{"compound": "Ga₄SeS₃", "space_group": "Imm2, No. 44", "system": "neutral antisite S on the Se sublattice, 32 atoms/cell", "method": "HSE06@PBE", "calculated largest energy gap near the Fermi level [eV]": 2.132, "calculated gap between the highest occupied and lowest unoccupied levels [eV]": 2.132}
{"compound": "SnSi₇", "space_group": "I4̄2m, No. 121", "system": "Co at the Si position (site 1 of 3), 1 out of 28", "method": "DFT-r2SCAN", "lattice constant a [Å]": 5.581, "lattice parameter c [Å]": 11.00, "⟨d_NN⟩ (dopant site, 4-fold coordination) [Å]": 2.260, "relative change in volume per atom [%]": -1.016}
{"compound": "hexagonal cesium cadmium bromide", "method": "DFT-PBEsol", "lattice constant a [Å]": 7.619, "lattice parameter c [Å]": 6.703, "experimental value": "a = 7.675, c = 6.722 Å (X-ray diffraction)"}
{"compound": "C54 titanium disilicide", "space_group": "Fddd, No. 70", "system": "Nb at the Ti position, 1 out of 12", "method": "SevenNet-l3i5 (machine-learned potential)", "substitution energy E_sub [eV]": 0.1}
{"compound": "Cd₅Se₂Te₃", "space_group": "Cm, No. 8", "system": "Bi at the Te position (site 1 of 3), 1 out of 9", "method": "PBE+D3(BJ)", "remark": "doubtful: the moment doesn't fit the electron count, so bands are partly filled on this k-mesh", "calculated gap between the highest occupied and lowest unoccupied levels [eV]": 0.000}
{"compound": "ScAlN2", "space_group": "C2/m", "method": "DFT-PBEsol", "calculated band gap E_g [eV]": 0.7}
{"compound": "diniobium carbide", "space_group": "Pnma, No. 62", "system": "neutral B interstitial, C-rich limit, 24-atom supercell", "method": "DFT-PBEsol", "formation energy [eV]": -0.5}
{"compound": "YAuPb (110)", "space_group": "F4̄3m, No. 216", "system": "9.5 Å thick", "method": "DFT-PBE", "WF [eV]": 3.7}
{"compound": "Al₃PSb₂ (100)", "space_group": "Imm2, No. 44", "system": "6.3 Å thick", "method": "LAK", "calculated minimum direct band gap [eV]": 0.550}
{"compound": "InAlTe₂", "space_group": "P6̄m2, No. 187", "method": "r2SCAN+D3(BJ)", "CBM effective mass [mₑ]": 0.37}
{"compound": "Cs₂SnGeBrCl₅", "space_group": "Pmmm, No. 47", "method": "DFT-PBEsol", "crystal density [g/cm³]": 3.749, "⟨d_NN⟩ [Å]": 2.888, "lattice constant a [Å]": 5.377, "cell parameter along the b axis [Å]": 5.477, "lattice parameter c [Å]": 10.74, "mean interatomic distance between bromine and its 2 nearest neighbouring atoms [Å]": 2.739}
{"compound": "rock-salt barium telluride (110)", "space_group": "Fm3̄m, No. 225", "system": "9.8 Å thick", "method": "HSEsol", "calculated minimum direct band gap [eV]": 2.423}
{"compound": "HfTiN", "space_group": "Cmmm, No. 65", "system": "Nb at the Hf position, 1 out of 8", "method": "DFT-PBEsol", "lattice constant a [Å]": 6.955, "cell parameter along the b axis [Å]": 7.438, "lattice parameter c [Å]": 3.110, "⟨d_NN⟩ (dopant site, 3-fold coordination) [Å]": 2.169, "relative change in volume per atom [%]": -0.807}
{"compound": "pyrite-type NiS2", "space_group": "Pa-3", "system": "(001) surface, 8.3 Å film", "method": "DFT-PBEsol", "surface energy γ [J m⁻²]": 0.4}
{"compound": "GaAlAsSb", "space_group": "Pmm2, No. 25", "system": "Cd at the Ga position, 1 out of 8", "method": "DFT-PBE", "calculated gap between the highest occupied and lowest unoccupied levels [eV]": 0.000}
{"compound": "hexagonal gadolinium chloride", "method": "DFT (LDA)", "net magnetization [Bohr magnetons per atom]": 1.8, "experimental value": "saturation moment per atom = 1.75 μB"}
{"compound": "TaNbN2", "space_group": "Cmc21", "system": "(110) surface, 12.3 Å film", "method": "r2SCAN+SOC", "remark": "doubtful: it includes the strain energy of another functional's geometry", "surface energy γ [J m⁻²]": 3.1}
{"compound": "CdZn₂O₃", "space_group": "P6₃mc, No. 186", "system": "neutral O vacancy (next to 3 Cd and 1 Zn), 48-atom supercell, referenced to the pure elements", "method": "DFT-PBE", "remark": "doubtful: it includes the strain energy of another functional's geometry", "formation energy [eV]": 1.6}
{"compound": "In₂GaAl₂P₅", "space_group": "R3m, No. 160", "method": "DFT-PBE", "CBM effective mass [mₑ]": 0.12}
{"compound": "SrCu₂S₂ (101)", "space_group": "I4/mmm, No. 139", "system": "10.7 Å thick", "method": "r2SCAN+D3(BJ)-ATM", "ionisation energy [eV]": 4.5}
{"compound": "Y₂Sc₃InN₆", "space_group": "Pm, No. 6", "method": "DFT-PBE", "calculated band gap E_g [eV]": 1.1}
{"compound": "CdSn₂Te₃ (101̄0)", "space_group": "P3̄m1, No. 164", "system": "15.5 Å thick", "method": "DFT-PBE", "calculated band gap E_g [eV]": 0.4}
{"compound": "B₂Al₃P₄As", "space_group": "R3m, No. 160", "system": "Ge at the P position (site 2 of 4), 1 out of 16", "method": "DFT-PBEsol", "remark": "doubtful", "substitution energy E_sub [eV]": 0.6}
{"compound": "KYS₂ (112̄0)", "space_group": "R3̄m, No. 166", "system": "6.1 Å thick", "method": "DFT-PBE", "⟨d_NN⟩ [Å]": 2.780, "film thickness t from the outermost nuclear positions [Å]": 4.534, "separation of the closest pair of atoms [Å]": 2.591}
{"compound": "GeBi₂Te₄", "space_group": "R3̄m, No. 166", "system": "free-standing 2D crystal, 2 ML", "method": "r2SCAN+rVV10", "electron affinity χ [eV]": 4.2}
{"compound": "nickel monoaluminide", "system": "(110)-cut slab, ca. 14 Å thick, outermost aluminum exchanged for iron", "method": "DFT-PBEsol", "⟨d_NN⟩ [Å]": 2.443, "height difference Δz between the highest and lowest atoms [Å]": 12.15, "nearest-neighbour distance from a substitution site to the rest of the slab [Å]": 2.456}
{"compound": "MnS2", "space_group": "P-1", "system": "sheet, 1 layer", "method": "r2SCAN+rVV10", "electron affinity χ [eV]": 5.3}
{"compound": "MoReS₄", "space_group": "Pmmn, No. 59", "system": "free-standing 2D crystal, 2 ML", "method": "DFT-r2SCAN", "WF [eV]": 4.5}
{"compound": "InAl₂P₂As (112̄0)", "space_group": "P3m1, No. 156", "system": "8.0 Å thick", "method": "DFT-PBEsol", "⟨d_NN⟩ [Å]": 2.386, "film thickness t from the outermost nuclear positions [Å]": 6.745, "separation of the closest pair of atoms [Å]": 2.318}
{"compound": "cesium platinum iodide (111)", "space_group": "Fm3̄m, No. 225", "system": "19.5 Å thick", "method": "CHGNet 0.3.0 (machine-learned potential)", "surface energy γ [J m⁻²]": 0.0}
{"compound": "ST12 germanium (001)", "system": "H-terminated 5.3 Å slab", "method": "DFT-HSE06", "calculated minimum direct band gap [eV]": 2.648}
{"compound": "WCoAl", "space_group": "P3₁12, No. 151", "method": "PET-MAD-S 1.6 (machine-learned potential)", "V/N [Å^3/atom]": 13}